Calculated properties

MEAM (force field) gives MnFeCo₂Ni₄ [Pmm2, No. 25] a bulk modulus of 193 GPa.
PET-OMAD-S+D3(BJ) (machine-learned potential) predicts that BiSb₃S₆ [R3m, No. 160] has a bulk modulus of 47 GPa.
PET-OMat-S (machine-learned potential) predicts that W₂TiVO₈ [Immm, No. 71] (remark: not the ground state; doubtful: it relaxed to a cell whose proportions differ from the given one's by over 8%) has a bulk modulus of 206 GPa.
MACE-MPA-0 (machine-learned potential) gives ordered BaCd₀.₅Hg₀.₅O₂ [Pmn2₁, No. 31] a bulk modulus of 54 GPa.
r2SCAN predicts that HfTaSi₂ [P4/mmm, No. 123] has a bulk modulus of 145 GPa.
PET-MAD-S 1.6 (machine-learned potential) gives Y₃InN₄ [Pm-3m, No. 221] (in the Sc₃InN₄ lattice) a bulk modulus of 344 GPa.
PBEsol gives B2 nickel monoaluminide [Pm-3m, No. 221] a bulk modulus of 175 GPa. Experiment gives it a bulk modulus of 158 GPa.
PBE gives Tl₃Cl₂Br [P-6m2, No. 187] a bulk modulus of 17 GPa.
optB86b-vdW gives hexagonal close-packed ruthenium a bulk modulus of 335 GPa. In experiments on it, the bulk modulus is 320.8 GPa (298 K, isothermal).
r2SCAN gives Zn₆SnO₈ [Fm-3m, No. 225] a bulk modulus of 159 GPa.
rev-vdW-DF2 predicts that monoclinic InSe [C2/m] has a bulk modulus of 25 GPa. Experiment gives it a bulk modulus of 44 GPa (equation-of-state fit).
LDA gives zinc-blende GeC [F-43m] a bulk modulus of 197 GPa.
GFN1-xTB (tight binding) predicts that ordered W₀.₅Mo₀.₅Se₁.₇₅Te₀.₂₅ [P3m1, No. 156] (remark: doubtful: it relaxed to a cell whose proportions differ from the given one's by over 8%) has a bulk modulus of 54 GPa.
optB88-vdW gives ZrSnSe₄ [P2/m, No. 10] a bulk modulus of 32 GPa.
PBE+D3(BJ) predicts that B1 sodium chloride has a bulk modulus of 28 GPa. As measured, it has a bulk modulus of 25.3 GPa.
SevenNet-0 (machine-learned potential) predicts that ordered Mg₀.₄Zn₀.₆O [I-4m2, No. 119] has a bulk modulus of 122 GPa.
PET-OMat-S (machine-learned potential) predicts that rutile-type nickel fluoride has a bulk modulus of 109 GPa. In the lab, it shows a bulk modulus of 119 GPa.
r2SCAN gives L21 VFe₂Al a bulk modulus of 240 GPa.
CHGNet 0.3.0 (machine-learned potential) predicts that fcc platinum has a bulk modulus of 237 GPa. In the lab, Pt (Fm-3m) shows a bulk modulus of 277 GPa (equation of state from compression to 100 GPa).
Stillinger-Weber (force field) gives Zn3HgTe4 [P63mc] a bulk modulus of 51 GPa.
PBEsol gives chalcopyrite copper gallium telluride [I-42d, No. 122] (in the CuAlTe₂ lattice) a bulk modulus of 56 GPa. Experimentally, unstrained CuGaTe2 (chalcopyrite, I-42d) has a bulk modulus of 44 GPa.
PBE predicts that LaPd₂As₂ [P4/mmm, No. 123] has a bulk modulus of 93 GPa.
LDA gives Al2AsSb [Pmn21] a bulk modulus of 64 GPa.
MACE-MPA-0 (machine-learned potential) gives strontium disilicide (SrSi₂) [R-3m, No. 166] a bulk modulus of 57 GPa. In the lab, SrSi2 (SrSi2 type, P4332) shows a bulk modulus of 50.3 GPa.
PBE predicts that Pt₂LaZn [P4/mmm, No. 123] has a bulk modulus of 106 GPa.
MACE-MPA-0 (machine-learned potential) gives TiTa2Ge2Si4 [C2] a bulk modulus of 199 GPa.
PBE predicts that fcc rhodium has a bulk modulus of 254 GPa. As measured, Rh (Fm-3m) has a bulk modulus of 276 GPa (fcc).
PET-OMAD-S (machine-learned potential) gives YLuGaN₃ [P3m1, No. 156] a bulk modulus of 179 GPa.
AM05 gives titanium orthosilicate (TiSiO₄) [F-43m, No. 216] (in the GeSiO₄ lattice) a bulk modulus of 148 GPa.
PET-OMAD-S (machine-learned potential) gives ordered AlAs₀.₂Sb₀.₈ [R3m, No. 160] a bulk modulus of 54 GPa.
PET-OMat-S (machine-learned potential) predicts that MgCd2SSe2 [Imm2] has a bulk modulus of 47 GPa.
GFN1-xTB (tight binding) predicts that PbGe₇ [Pmm2, No. 25] has a bulk modulus of 59 GPa.